r2SCAN run on HfTiO4 (space group P2/c) finished: total (electronic + ionic) dielectric constant = 37; vs measured: HfTiO4 (alloy, Pbcn): static permittivity 33 (293 K, dielectric measurement at 1 kHz)
r2SCAN run on LiTl4F5 (space group I4/m) finished: total (electronic + ionic) dielectric constant = 23